Simulation summary

| formula | space group | functional | volume [Å³/atom] | experiment |
|---|---|---|---|---|
| NaTlO2 | #141 | r²SCAN | 13.4 | - |
| LaBiIrO6 | P-1 | r²SCAN | 14.4 | - |
| TiF4 | #98 | r²SCAN | 21.7 | - |
| Rb2S | #189 | r2SCAN+rVV10 | 34.0 | Rb2S (Fm-3m): volume 37.31 Å³/atom (diffraction) |
| MnPtGe | #194 | r²SCAN | 15.6 | - |
| HgCrF6 | #148 | r2SCAN+U | 13.5 | volume 13.54 Å³/atom (diffraction) |
| Rb2PtAs2S6 | #147 | r2SCAN+rVV10 | 24.7 | - |
| CsRbSc2Br6 | #187 | r2SCAN+rVV10 | 31.6 | - |
| Ba2Sc2O5 | #129 | r²SCAN | 16.1 | - |
| LuNi2Al3 | #191 | GGA-PBE | 15.6 | - |
| YMgPt2 | #225 | r²SCAN | 18.7 | - |
| La2GdAu3In3 | #38 | r²SCAN | 24.8 | - |
| HgTl2O | #166 | HSE06+D3 | 23.6 | - |
| CsV3Bi4Sb | #191 | r²SCAN | 30.1 | - |
| Ag2LaLuS4 | #2 | r²SCAN | 23.6 | - |
| GdMgTl | #186 | r²SCAN | 25.7 | - |
| NaH2Cl | #194 | r²SCAN | 14.8 | - |
| Cd2B2O5 | #34 | r²SCAN | 11.7 | Cd2B2O5 (P1): volume 11.68 Å³/atom (diffraction) |
| Cr2CH2 | #164 | r2SCAN+rVV10 | 7.4 | - |
| Cs2Pt3Se4 | #69 | GGA-PBE | 31.5 | - |
| BaPdGe | #198 | r²SCAN | 26.3 | - |
| CrSi2O6 | #136 | r2SCAN+U | 8.3 | - |
| EuRhIn | #62 | r²SCAN | 22.5 | - |
| Ho2LuAlS6 | #146 | r2SCAN+rVV10 | 22.3 | - |